DFT results

CAM-B3LYP predicts that S substituting for Se in InGa3Te3Se in P3m1 (1 in 4) has a calculated largest Eg near the Fermi energy of 3.487 eV and a calculated E_LUMO − E_HOMO of 3.487 eV.
HSE06 gives a Sb dopant on a Hg site (site 2 of 2) in HgCuSeBr in No. 51 (sublattice concentration 1/8) a calculated largest Eg near the Fermi energy of 1.147 eV, a calculated E_LUMO − E_HOMO of 0.236 eV, a cell spin magnetic moment of 1 μ_B and a largest local spin magnetic moment μ_spin of 0.228 μ_B.
r²SCAN gives a neutral vacant P site (next to 1 As and 3 Ga) in Ga₃P₂As in No. 12 (36-atom supercell) a calculated largest Eg near the Fermi energy of 0.474 eV and a calculated E_LUMO − E_HOMO of 0.000 eV.
HSE06 gives a Cl dopant on a Br site in CsO₃Br in No. 160 (sublattice concentration 1/9) a calculated largest Eg near the Fermi energy of 5.984 eV and a calculated E_LUMO − E_HOMO of 5.984 eV.
HLE16 predicts that a neutral Ba-on-U antisite in UCaBa₂O₆ in No. 14 (40-atom supercell) (remark: doubtful) has a calculated largest Eg near the Fermi energy of 0.558 eV.
WC gives 1T-HfS2 in P-3m1 a calculated largest Eg near the Fermi energy of 1.006 eV and a calculated E_LUMO − E_HOMO of 1.006 eV. In the lab, it shows a band gap of 2.0 eV (1T layered).
HSE06 gives a neutral vacant Zn site (site 5 of 5) in ordered ZnSe₀.₆Te₀.₄ in No. 160 (40-atom supercell) (remark: doubtful: the run may have ended in a false, metastable or unconverged electronic or spin state) a calculated largest Eg near the Fermi energy of 1.721 eV and a calculated E_LUMO − E_HOMO of 0.000 eV.
r²SCAN predicts that Ni substituting for Zn (site 1 of 4) in MgZn7O8 in C2/m (1 in 21) has a calculated largest Eg near the Fermi energy of 1.669 eV and a calculated E_LUMO − E_HOMO of 1.669 eV.